Q: What does GAM give for cubic CoMn₃ in Pm-3m, #221 (remark: doubtful: a missing or small moment may come from starting with too little spin, or none)?
A: The ΔE_f is 0.53 eV per atom.

Q: What does AM05 give for tetragonal Pd₄Ti in I4/m, #87 (at the lattice parameters of CrPd₄)?
A: The average DOS within approximately ±0.2 eV of the Fermi level is 1.030 states/eV per atom.

Q: What does MVS give for orthorhombic TiTe₃ in Cmcm, #63?
A: The average DOS within approximately ±0.2 eV of the Fermi level is 0.279 states/eV per atom.

Task: estimate the PET-OMat-S (machine-learned potential) result for monoclinic Al₂B₄As₃PSb₂ in Cm, #8.
Answer: ΔE_f 0.08 eV per atom

Task: estimate the Stillinger-Weber (force field) result for rhombohedral Zn₅CdTe₆ in R3m, #160.
Answer: Hill shear modulus 20.32 GPa, isotropic Young's modulus in the Voigt–Reuss–Hill (VRH) scheme 53.72 GPa, elastic tensor component C11 81.93 GPa, elastic tensor component C12 38.14 GPa, elastic tensor component C13 33.74 GPa and elastic tensor component C33 78.06 GPa

Task: estimate the HSE06 result for ScCdNi4 in F-43m (+1% uniaxial strain along [001]).
Answer: cell volume per atom 13.3 A^3/atom

Q: What does PBEsol give for rhombohedral In₂Cu₃Sc₂ in R-3m, #166?
A: The cell volume per atom is 17.9 A^3/atom.

Task: estimate the r2SCAN result for γ-MgH2 in Pbcn (started as Pbcn).
Answer: mass density 1.486 g/cm^3, mean NN distance 1.903 angstrom, a-axis lattice constant 4.463 angstrom, unit-cell edge length b 5.387 angstrom, c-axis lattice parameter 4.891 angstrom and shortest distance between magnesium and a neighbouring atom 1.903 angstrom
Experimentally, MgH2 (Pbcn) has a = 4.521, b = 5.438, c = 4.934 Å (295 K, powder diffraction, on the paper's own axes). Experimentally, MgH2 (P42/mnm) has a density of 1.38 g/cm³.

Task: estimate the SevenNet-l3i5 (machine-learned potential) result for MgZn2O3 in Pmm2.
Answer: ΔE_f -1.83 eV per atom

Q: What does HSE06 give for tetragonal AlAg₂Au₂ in I4/mmm, #139?
A: The average DOS within approximately ±0.2 eV of the Fermi level is 0.225 states/eV per atom.

Q: What does TPSS give for L11 CuPt?
A: The average DOS within approximately ±0.2 eV of the Fermi level is 0.420 states/eV per atom and the mean Fermi speed is 7.535 10⁵ m/s.

Q: What does PBEsol give for rhombohedral Y₂MgSiO₆ in R-3, #148?
A: The electron effective mass m* is 1.40 m_0.

Q: What does LDA give for triclinic Cr₂MnSe₄ in P-1, #2?
A: The net spin moment is 0.00 μB per atom.

Task: estimate the AM05 result for tetragonal Sn₂Ir in I4/mcm, #140.
Answer: average DOS within approximately ±0.2 eV of the Fermi level 0.374 states/eV per atom

Q: What does HSE06 give for cubic Mn₃Si in Pm-3n, #223 (at the lattice parameters of Mo₃Si)?
A: The net spin moment is 2.91 μB per atom.

Q: What does PET-OMAD-S+D3(BJ) (machine-learned potential) give for orthorhombic Zn₄BeSeTe₄ in Imm2, #44 (+1.5% (001) biaxial strain, out-of-plane dimension fixed)?
A: The strain energy is 4.156 meV atom⁻¹ and the mean in-plane normal stress in the tension-positive convention is 1.756 GPa.